DFT results

formula  symmetry  case  method  remark  result  expt.
(0001)-oriented La₃Ni₇B₂ surface  R3̄m, rhombohedral  -  PET-MAD  -  transition-state energy for splitting N2 by a learned potential, which relaxed the structures -0.17 eV; adsorption energy of whole N2 by a learned potential, which relaxed the structures -1.29 eV; energy of N2's fragments side by side by a learned potential, which relaxed the structures -0.56 eV  -
NdAuO₂  P6₃/mmc, hexagonal  -  r2SCAN  -  volume 18.5 Å³ per atom  -
GdCu  Pnma, orthorhombic  -  r2SCAN  -  volume 22.1 Å³ per atom  GdCu (Pm-3m): volume = 21.47 Å³/atom (diffraction)
Hf₂ZrB₆  P6/mmm, hexagonal  interstitial H  r2SCAN  -  binding energy of one added H atom -1.75 eV; volume that one added H atom takes up 2.2 Å³; change of the cell's net moment with one H atom added 0.00 μB  -
Zr2PdH2  I4/mmm  -  PBE  -  net moment 0.00 μB per atom  -
B impurity in strained Si(001) under As (ε = +1.5%, Δμ_As = −0.12 eV)  -  -  Ours   (r²SCAN)  -  surface energy 0.583 J/m²; clearing potential -0.937 eV; mean surface stress 1.98 N/m; distance to a phase boundary 0.81 eV; segregation energy 0.217 eV  -
La2SbCl2  P-3m1  -  vdW-DF3-opt2  -  net moment 0.00 μB per atom  -
ZnAl₂Se₃S  R3̄m, rhombohedral  -  HSE06  -  computed least direct gap 2.62 eV  -
CeCuAs₂  P4/nmm, tetragonal  -  r2SCAN  -  energy of formation -0.95 eV per atom  -
NiAs-type NiBi  P63/mmc  (10-10) surface  PET-MAD, on a structure that it relaxed and DFT didn't  -  adsorption energy of H by a learned potential, which relaxed the structure -0.50 eV; adsorption energy of CH3 by a learned potential, which relaxed the structure 0.96 eV; adsorption energy of H less that of CH3 by a learned potential, which relaxed the structure -1.46 eV  -
Si₂(CN₂)N₂  Aea2, orthorhombic  compare: mixture  PBE against the same mixture  -  energy in PBE above the mixture of its competing phases 79 meV per atom  -
CrMn  Pm-3m  -  r²SCAN+rVV10  -  energy of formation 0.03 eV per atom  -
Ga-doped Si (10^17.2 cm⁻³) grown at 450 °C  -  -  VASP (PBEsol)  an upper limit  log10 of the compensating charge per cm³ 12  -
MoAl12  Im-3  (211) surface  r2SCAN  -  surface energy 1.29 J/m²  -
YPtSb  Pnma  -  r2SCAN  -  energy of formation -1.20 eV per atom  -
NpAs₂  P4/nmm, tetragonal  -  r2SCAN  -  density 9.78 g/cm³; energy above competing phases 6 meV/atom; cohesive energy 4.29 eV/atom; states at Fermi level 0.39 per eV per atom  -
YRe₂SiC  Cmcm, orthorhombic  -  r2SCAN  -  volume 15.5 Å³ per atom  -
gallium-doped germanium with a dopant concentration of 10^19.92 cm⁻³, grown at 720 °C under a hydrogen partial pressure of 10^−1 bar and subsequently annealed at 300 °C  -  -  VASP (PBEsol with hybrid band edges)  in holes, at the solubility limit  log10 of the doping limit per cm³ 20.51  -
LiAlTiO4  P4122  F on O's site  the study of a defect in HSE06 (on r²SCAN+rVV10's structures)  -  dopant donor level below the conduction-band bottom, by HSE06 0.63 eV  -
Ge knocked out of SiC at −2.5% strain  -  -  PBEsol  -  energy of the Frenkel pair 16.2 eV  -
AcPtInSn2  Imm2  -  r2SCAN  -  volume 26.3 Å³ per atom  -
Cs₂Ag₂ZrTe₄  C222, orthorhombic  -  r²SCAN+rVV10  -  computed least direct gap 1.89 eV  -
Li₂TiCl₆  P3̄1m, trigonal  -  r²SCAN+rVV10  -  net moment 0.00 μB per atom  -
Zr₄Ta₃C₃N₅  Cm, monoclinic  -  r2SCAN  -  density 9.07 g/cm³; energy above competing phases 49 meV/atom; cohesive energy 7.58 eV/atom; states at Fermi level 0.19 per eV per atom  -